Benchmark for BaGa4 (I4/mmm)

Volume
- lab: 22.48 Å³/atom (diffraction)
- calculated, PBEsol: 21.74 Å³/atom
- calculated, PBE: 23.09 Å³/atom
- calculated, r2SCAN+SOC: 22.36 Å³/atom
- calculated, HSE06: 22.62 Å³/atom
- calculated, r2SCAN+rVV10: 21.99 Å³/atom
- calculated, PET-OMAD-S (machine-learned potential): 21.79 Å³/atom
- calculated, LDA: 21.26 Å³/atom
- calculated, r2SCAN: 22.35 Å³/atom
- calculated, optB86b-vdW: 22.49 Å³/atom
- calculated, MACE-MPA-0 (machine-learned potential): 23.19 Å³/atom
- calculated, MS-B86bl: 22.83 Å³/atom
- calculated, PET-MAD-S 1.6 (machine-learned potential): 22.26 Å³/atom
- calculated, r2SCAN+D3(BJ): 22.13 Å³/atom
- calculated, vdW-DF: 25.47 Å³/atom

Lattice constant c
- lab: 10.778 Å (powder X-ray diffraction)
- calculated, r2SCAN: 10.7 Å
- calculated, PBEsol: 10.56 Å

Lattice constant a
- lab: 4.555 Å (BaAl4 type)
- lab: 4.566 Å (powder X-ray diffraction)
- lab: 4.56 Å (diffraction)
- calculated, r2SCAN: 4.571 Å
- calculated, PBEsol: 4.538 Å